| compound | space group | system | method | remark | result | measured |
|---|---|---|---|---|---|---|
| CaSO4 | F-43m | at 2 GPa | PBEsol+D3 | - | electron effective mass m* 0.71 m_e | - |
| Mg2CdZnO4 | Imm2 | - | GGA-PBE | - | density 5.503 g cm⁻³; nearest-neighbor distance averaged over all atoms 2.116 Å; a 4.446 Å; length of lattice vector b 4.471 Å; c 17.63 Å | - |
| V2CoK2O7 | P-42_1m, no. 113 | - | r²SCAN | - | net magnetic moment μ 0.25 μB per atom | - |
| VTa2C3 | Immm, no. 71 | +2.4% (100) biaxial strain | GGA-PBEsol | - | longest center-to-vertex distance in the C coordination polyhedron 2.235 Å; out-of-plane strain normal to (100) -1.360 % | - |
| W | Fm-3m, no. 225 | - | CHGNet 0.3.0 (machine-learned potential) | - | volume per atom 16.5 Å^3/atom | W (Im-3m): volume = 15.85 Å³/atom (298 K, diffraction) |
| YbTiWO6 | P4mm | - | WC | doubtful | density of states within about 0.2 eV of the Fermi energy 0.593 states/eV per atom | - |
| cubic perovskite SnSrO3 | - | - | DFT-LDA | - | heat of formation -2.55 eV atom⁻¹ | - |
| NiPt2Rh | P3m1, no. 156 | - | r²SCAN | - | volume per atom 14.1 Å^3/atom | - |
| CdBi2S4 | I-42d, no. 122 | under 2 GPa pressure | PET-OMat-S (machine-learned potential) | - | volume per atom 25.8 Å^3/atom | - |
| PbHgSSe | Pmm2, no. 25 | - | r²SCAN | - | electron effective mass m* 0.25 m_e | - |
| Ti2SiGe | C2/m, no. 12 | -2.4% (010) biaxial strain | MACE-MPA-0 (machine-learned potential) | - | volume per atom 15.0 Å^3/atom | - |
| Co2Ir | P-3m1, no. 164 | +2.4% axial strain in the [0001] direction | GGA-PBE | not the ground state | density of states within about 0.2 eV of the Fermi energy 1.285 states/eV per atom; average Fermi velocity 3.126 10⁵ m/s; spin polarization near EF -21.44 %; largest atomic spin magnetic moment 1.728 Bohr magnetons | - |
| Al2GaIn3N6 | P3m1, no. 156 | - | PET-OMat-S (machine-learned potential) | without LO-TO splitting | highest phonon wavenumber at q = 0 (without LO–TO splitting) 751 cm⁻¹ | - |
| ZnFe2LiAs2 | P4mm, no. 99 | - | MACE-MPA-0 (machine-learned potential) | - | volume per atom 14.4 Å^3/atom | - |
| CrTiSr2O6 | P4/mmm, no. 123 | - | MACE-MPA-0 (machine-learned potential) | - | lowest q = 0 optical phonon frequency ν_opt (minus sign if imaginary) -43.79 cm⁻¹ | - |
| EuCo2Cd3 | Cmcm | - | PBE+U | - | calculated band gap on the k-point mesh, which may exceed the true gap (0 if below 0.1 eV) 0.00 eV | - |